Within DFT-r2SCAN, the (10-10) surface of NiMn3 (P63/mmc, #194) (top layer MnNi, then 2 Mn) is found to have a directionally averaged tensile surface stress of -1.1 N/m.
Within DFT-r2SCAN, the (105) surface of AlGa2Ag3Se6 (I-4, #82) (top layer Ag, then Se, Ag, AlSe, Se, GaSe, Ag, Se, Ag and AlSe and, on the other side, top layer GaSe, then Se, GaSe, Ag, Se, Ag and GaSe) is found to have a mean specific surface energy of 0.40 J/m2, a height of occupied surface states above the valence-band maximum (VBM) of 0.17 eV and an isotropic part of the mean tensile surface stress of 0.2 N/m.
Within DFT-r2SCAN, the (111) surface of L12 Ir3Ti (top layer Ir3Ti, then Ir3Ti) is found to have a directionally averaged tensile surface stress of 2.3 N/m.
Within r2SCAN on a learned potential's paths, Zn migration by the vacancy mechanism in SrZn2 (Imma) (path: the easiest) is found to have a migration energy of 0.72 eV.
RhBi2Se4Br (C2/m, #12) was studied in r2SCAN+rVV10, where its χ (monolayer) equals 4.12 eV, its single-layer thickness (outermost atoms, center to center) equals 3.01 angstrom, its bulk interlayer spacing equals 4.46 angstrom and its minimum interlayer atom–atom distance equals 3.26 angstrom.
Within r2SCAN with HSE06 band edges, a H interstitial defect in potassium uranate (K2UO4) (I4/mmm, #139) is found to have an emission bandwidth at 300 K for hole capture by a center of charge 0 of 0.65 eV.
Within DFT-r2SCAN, the (100) surface of lanthanum copper oxyselenide (LaCuOSe) (P4/nmm, #129) (top layer LaCuOSe, then LaCuOSe) is found to have a surface formation energy of 0.81 J/m2.
Within DFT-HSE06, the complex formed by substitutional Sn and a native Si interstitial in diamond cubic silicon (Fd-3m, #227) (remark: shallow levels aren't counted) is found to have a max. stable charge state of 2 e and a lower limit of the stable charge-state range of -1 e.
Within DFT-r2SCAN, perovskite gadolinium scandate is found to have an average volume per atom of 12.5 A^3/atom. Measurements on it find a volume of 12.47 Å³/atom (diffraction).
Within DFT-r2SCAN, the (11-20) surface of TeO3 (R-3c) (ending in 2 O over O, from the bulk band edges) is found to have a CBM depth below vacuum of 8.40 eV.
PtSe (R-3m, #166) was studied in r2SCAN+rVV10, where its single-layer strain on separation from the parent crystal equals -0.2 %, its bulk interlayer spacing equals 6.48 angstrom and its minimum interlayer atom–atom distance equals 3.40 angstrom.
Within DFT-r2SCAN, GaPtV6 (Pm-3, #200) is found to have a magnetic moment of 0.00 Bohr magnetons per atom.